First-principles data

SrCa3 in P63/mmc by r2SCAN+rVV10 => E_coh per atom 2.14 eV atom⁻¹
copper in Fm-3m by DFT (PBEsol) => shear modulus 60 GPa, elastic modulus 161 GPa; vs experiment: shear modulus 48 GPa (fcc), Young's modulus 130 GPa (fcc, 298 K)
Mg2CdWO6(001) in P21 by r2SCAN meta-GGA => E_surf 1.16 J/m²
SrAs2O6 in P63/mcm by r2SCAN meta-GGA => average volume per atom 12.5 A^3/atom
Sc2TeSe2 in Fddd, (013) surface by HSE06, as a correction to r2SCAN+rVV10 (remark: about 0.3 eV more on a face of like energy) => HSE06 ionization potential of the most stable surface 5.00 eV, EA (HSE06) 4.48 eV
Fe8Co2Ga in C2/m by r2SCAN meta-GGA => elongation of the crystal's equilibrium form 1.03, degree of flatness of the equilibrium particle shape 1.03, average surface energy of the equilibrium crystal shape 2.37 J/m², formation energy of a 5-nanometer particle 0.125 eV atom⁻¹, particle sphericity from the Wulff construction 0.96
LaAgAl2 in R-3m by r2SCAN meta-GGA => average volume per atom 21.2 A^3/atom
K2U3Te4O18 in P-1 by r2SCAN+rVV10 => D_calc 6.29 g/cm^3, E_compound − E_competing phases -16 meV per atom, E_coh per atom 5.28 eV atom⁻¹
ScSbTe3 in P21/m by r2SCAN+rVV10 => exfoliation energy 18.2 meV Å⁻², exfoliation energy per unit area without the van der Waals term 3.68 meV Å⁻²
Ti5VC3 in C2/m by r2SCAN meta-GGA => average volume per atom 12.9 A^3/atom
La3MgAlS7(10-10) in P63 by r2SCAN meta-GGA => E_surf 0.82 J/m²
TaV3C2(013) in Imma by r2SCAN+rVV10 => work function φ 4.47 eV
Ca3BN3 in P4/mmm by HSE06 hybrid DFT => calculated minimum direct energy gap 1.36 eV
Ag4Cu4Al8OTe15 in P1, (012) surface by r2SCAN meta-GGA => E_surf 0.32 J/m²
cerium oxytelluride in I4/mmm by r2SCAN meta-GGA => average volume per atom 21.6 A^3/atom; vs experiment: volume 21.57 Å³/atom (diffraction)
rubidium metatitanate in Cmce by r2SCAN meta-GGA => energy of the self-trapped electron level below the conduction band edge 1.67 eV, electron self-trapping energy 0.60 eV, Ti-centered electron polaron level depth 1.67 eV